At the r2SCAN+rVV10 level, Ni1 Se2 in Fd$\bar{3}$m, no. 227 shows a volume of 20 Å³/atom. As measured, Ni1 Se2 (Pa-3) has a volume of 17.67 Å³/atom (diffraction).
At the r2SCAN meta-GGA level, As1 In1 O6 Ti1 in P$\bar{3}$1c, no. 163 shows a volume of 11 Å³/atom.
According to r2SCAN meta-GGA, Al1 La1 Mg1 S4 in Ama2, no. 40 has a volume of 23 Å³/atom.
At the r2SCAN meta-GGA level, Al2 Ca1 Si2 in P$\bar{3}$m1, no. 164 shows a volume of 21 Å³/atom. When it is measured, the volume is 21.11 Å³/atom (diffraction).
According to r2SCAN+rVV10, F6 In1 Lu1 in R$\bar{3}$, no. 148 has a volume of 15 Å³/atom.
At the r2SCAN meta-GGA level, Sn1 Te1 Zr1 in P4/nmm, no. 129 shows a volume of 25 Å³/atom.
At the DFT (PBE) level, Ba1 Ga5 Y4 in Cmcm, no. 63 shows a volume of 27 Å³/atom.
At the r2SCAN meta-GGA level, Na2SnTeO6 in P-31c shows a volume of 13 Å³/atom. Measurements on Na2SnTeO6 (P21/c) find a volume of 11.35 Å³/atom (diffraction).
At the r2SCAN meta-GGA level, Al3 C5 Zr3 in R3m, no. 160 shows a volume of 12 Å³/atom.
At the r2SCAN meta-GGA level, B2 Ir2 Sm1 in Fddd, no. 70 shows a volume of 15 Å³/atom.
According to r2SCAN meta-GGA, Ru1 Si1 Y1 in Pnma, no. 62 has a volume of 18 Å³/atom.
At the HSE06+D3 level, CdAlCl4 in P-1 shows a volume of 27 Å³/atom.
According to r2SCAN meta-GGA, ferrielectric CuInP$_2$S$_6$ has a volume of 22 Å³/atom.
According to DFT (PBEsol), Te2 Th1 in P$\bar{3}$m1, no. 164 has a volume of 39 Å³/atom.
According to r2SCAN meta-GGA, hexagonal Pd$_2$Ge in P$\bar{6}$2m, no. 189 has a volume of 15 Å³/atom.
According to r2SCAN meta-GGA, Nb2 O11 P2 Sr1 in R$\bar{3}$c, no. 167 has a volume of 13 Å³/atom.
At the r2SCAN+rVV10 level, Zr3Tl2P2 in P-3m1 shows a volume of 22 Å³/atom.
According to r2SCAN meta-GGA, Ac2 Sb1 Te1 in R$\bar{3}$m, no. 166 has a volume of 39 Å³/atom.
At the optB86b-vdW level, Sc2SiI2 in R-3m shows a volume of 28 Å³/atom.
According to DFT (PBE), Pb4 Pt1 in P4/nbm, no. 125 has a volume of 28 Å³/atom. In the lab, it shows a volume of 26.55 Å³/atom (diffraction).
At the r2SCAN meta-GGA level, Ba1 H3 Rb1 in P4/nmm, no. 129 shows a volume of 22 Å³/atom.
At the HSE06+D3 level, PbAsO3Cl in P-3 shows a volume of 17 Å³/atom.
At the r2SCAN meta-GGA level, Ba1 Cu1 in P6/mmm, no. 191 shows a volume of 37 Å³/atom.
According to r2SCAN meta-GGA, Ca2 Cl1 F13 P2 in P$\bar{1}$, no. 2 has a volume of 13 Å³/atom.